Simulation summary

formula & symmetry & system & functional & remark & result & measured \\
\hline
ordered GaP₀.₅As₀.₅ & F4̄3m & neutral P_Ga (next to 2 As and 2 P), 32-atom host supercell, chemical potentials taken from the elemental phases & revPBE & doubtful: it includes the strain energy of another functional's geometry & defect formation energy 2.50 eV & - \\
GaAs & - & - & PBEsol & - & bulk modulus B 70 GPa & bulk modulus = 77 GPa (zincblende) \\
TiW2 & C2/m & (100) surface, 7.8 Å film & LDA & - & density of states N(E) averaged over approximately E_F ± 0.2 eV 1.183 states/eV per atom & - \\
ordered AlAs₀.₅Sb₀.₅ & R3m & (112̄0) facet, 8.5 Å thick layer & PBE & - & average nearest-neighbor distance ⟨d_NN⟩ 2.521 Å; distance between the top and bottom atomic planes of the slab 7.283 Å; shortest nearest-neighbor distance 2.458 Å & - \\
Ag₄SO & P4̄3m & - & PBE & - & unit-cell edge length a 5.110 Å & - \\
Au₄PbSiP₄ & Amm2 & - & LAK & - & density of states N(E) averaged over approximately E_F ± 0.4 eV 0.257 states/eV per atom & - \\
YNbO₄ & P2/c & W_Nb, substitution level 1/4 & optB88-vdW & - & total spin moment per cell 1 Bohr magnetons; maximum site-projected spin moment 0.644 Bohr magnetons & - \\
WMo3S6Se2 & P3m1 & - & PBE+D3(BJ) & - & calculated largest eigenvalue gap in the neighborhood of the Fermi level 0.386 eV; calculated HOMO-LUMO gap 0.386 eV & - \\
NaLi₂N₃C₃O₃ & Cm & - & MACE-MPA-0 (machine-learned potential) & - & formation energy from the elements -1.10 eV atom⁻¹ & - \\
Nb2AsP & Imm2 & (010) surface, 3.4 Å film & PBEsol & - & E_vac − E_VBM 4.92 eV & - \\
AuMn & Pm-3m & neutral Mn vacancy, 32-atom cell & PBEsol & - & average outward breathing displacement of the defect's nearest neighbours -0.108 Å; largest displacement of a host atom 0.108 Å & - \\
Y₃InGa₂N₆ & Cm & - & PET-OMat-S (machine-learned potential) & - & formation energy from the elements -0.79 eV atom⁻¹ & - \\
TiSSe & P3m1 & sheet, 1 layer & optB88-vdW & - & density of states N(E) averaged over approximately E_F ± 0.2 eV 0.246 states/eV per atom & - \\
InNbP₂Br₂ & Pm & sheet, 1 monolayer & PBE+D3(BJ) & - & E_vac − E_VBM 5.80 eV & - \\
ordered Mg₀.₅Cd₀.₅Se & P3m1 & - & HSE06 & - & calculated largest eigenvalue gap in the neighborhood of the Fermi level 2.412 eV; calculated HOMO-LUMO gap 2.412 eV & - \\
rucklidgeite (PbBi₂Te₄) & - & sheet, 1 monolayer & rev-vdW-DF2 & - & average nearest-neighbor distance ⟨d_NN⟩ 3.141 Å; vertical height h between the lowest and highest atoms 11.41 Å; unit-cell edge length a 4.440 Å & - \\
TaInS2 & P-6m2 & (11-20) surface, 6.7 Å film & PBE & - & vacuum work function 4.24 eV & - \\
AuCuSn₂ & P3̄m1 & (112̄0) facet, 8.5 Å thick layer & PET-MAD-S 1.6 (machine-learned potential) & - & γ_surf 0.85 J/m2 & - \\
Pb₂SnSe₃ & P2/m & neutral Hᵢ, 24-atom host supercell, chemical potentials taken from the elemental phases & LDA & doubtful & defect formation energy 0.96 eV & - \\
Zr₃PtSeS₇ & - & sheet & r2SCAN & - & electron affinity 5.50 eV & - \\
rock-salt BaO & - & (110) facet, 7.9 Å thick layer & PBE+D4 & - & electron affinity 1.07 eV & BaO (Fm-3m): electron affinity = 1 eV \\
TiMoN & I4̄m2 & - & MACE-MPA-0 (machine-learned potential) & - & formation energy from the elements -0.86 eV atom⁻¹ & - \\
CoNiTi₂O₆ & R3 & - & rigid-ion Morse (force field) & - & cell volume per atom 10.5 Å³ per atom & - \\
orthorhombic Ag₃Sn & - & (100) facet, 7.2 Å thick layer & PBEsol & - & vacuum work function 4.50 eV & - \\
Hf₂Mo₂Se₅Te₃ & P3m1 & - & vdW-DF-C09 & - & density of states N(E) averaged over approximately E_F ± 0.4 eV 0.397 states/eV per atom & - \\
In₂AlAsSb₂ & Cm & Ge_Al, substitution level 1/5 & PET-OMat-S (machine-learned potential) & - & substitutional energy 0.91 eV & - \\
ScInNb₂S₄Se₄ & Cm & - & r2SCAN+rVV10 & - & density of states N(E) averaged over approximately E_F ± 0.4 eV 0.174 states/eV per atom & - \\
TiSiC₂ & R3m & neutral V_C (next to 1 Si and 3 Ti), supercell of 28 atoms & PBEsol & - & average outward breathing displacement of the defect's nearest neighbours -0.027 Å; largest displacement of a host atom 0.145 Å & - \\
AlB3P4 & P-43m & - & vdW-DF-C09 & - & calculated electronic band gap 0.96 eV & - \\
LaAl₃ & - & (0001) film, ~9 Å thick, outermost Al replaced by In & PBEsol & - & average nearest-neighbor distance ⟨d_NN⟩ 2.947 Å; vertical height h between the lowest and highest atoms 7.276 Å; nearest-neighbour distance from a substitution site to the rest of the slab 3.014 Å & - \\
NaCl-type SnSe & - & - & r2SCAN & doubtful: the k-points may have missed a band edge, or a crossing of bands & calculated largest eigenvalue gap in the neighborhood of the Fermi level 0.223 eV; calculated HOMO-LUMO gap 0.223 eV & SnSe (orthorhombic (GeS-type, Pnma)): band gap = 0.99 eV (single crystal, 20 K, x-polarised optical absorption) \\
HfTiNbN₃ & I4mm & (110) facet, 8.7 Å thick layer & PBE & doubtful: it includes the strain energy of another functional's geometry & γ_surf 1.28 J/m2 & - \\